Simulation summary

Ti2Pb3SrO8 (No. 38); PET-OMat-S (machine-learned potential); volume 14 Å³ per atom
Ga2CdSiO6 (No. 164), neutral cadmium vacancy defect (Vac_Cd), 40-atom cell; LDA (remark: doubtful: the moment doesn't fit the electron count, so bands are partly filled on this k-mesh); net spin moment of the cell 0.626 μB; largest spin moment on one atom 0.066 μB
YScAl2N4 (R3m); HISS; computed band gap 1.9 eV
rock-salt CdSe, selenium-site arsenic (As_Se), 1 in 27; r2SCAN; substitution energy 2.0 eV
cubic perovskite SrFeO3 (Pm-3m), K substituting for Sr, 1 in 8; PBEsol (remark: doubtful); net spin moment of the cell 25.4 μB
Bi2MgTe4 (No. 166); rVV10 (remark: without LO-TO splitting); highest zone-center phonon 190 cm⁻¹
InZn2PN4 (No. 31), indium-site mercury (Hg_In), 1 in 4; r²SCAN+D3(BJ)-ATM (remark: doubtful: it includes the strain energy of another functional's geometry); substitution energy 3.5 eV
InCuAgSc(1 1 0) slab (No. 216), 6.9 Å film; PET-MAD-S 1.6 (machine-learned potential); surface energy 1.2 J/m²
InGaN2, (100) film, about 8 Å thick ({11-20} on the underlying hexagonal axes), with Y for the outermost In; LDA; ionization energy 4.2 eV
V2NbS6 (No. 162); revTPSS; density of states within about 0.4 eV of the Fermi level 0.592 states/eV per atom; spin polarisation near the Fermi level 42.46 %; largest spin moment on one atom 1.064 μB
Au3SnBiSb (Cmcm); optB88-vdW (remark: doubtful: the cell and its end members may not have kept one structure); energy of mixing from Au3SnSb2 and Au3SnBi2 in the I4/mmm structure 4.133 meV/atom
MoP2 (Cmc21), Rh substituting for Mo, 1 in 12; optB88-vdW (remark: doubtful: the average over energy may be far from the value at the Fermi level itself, and can even change the other way); density of states within about 0.4 eV of the Fermi level 0.208 states/eV per atom
HfCo2Ga (Fm-3m), neutral Co-on-Hf antisite, 32-atom cell, from the pure elements; PET-OMat-S (machine-learned potential); formation energy 2.0 eV
Zn2ZrY, (110) slab, about 7 Å thick (on the ordered crystal's own axes); r2SCAN; density of states within about 0.2 eV of the Fermi level 1.043 states/eV per atom
CaWO4 (I41/a); PBEsol; volume 13 Å³ per atom; vs expt.: volume = 13.02 Å³/atom (298 K, diffraction)
ordered FeSi0.5Ge0.5 (No. 123); HSE06 (remark: doubtful: it includes the strain energy of another functional's geometry); energy of mixing from FeSi and FeGe in the Pm-3m structure 44.66 meV/atom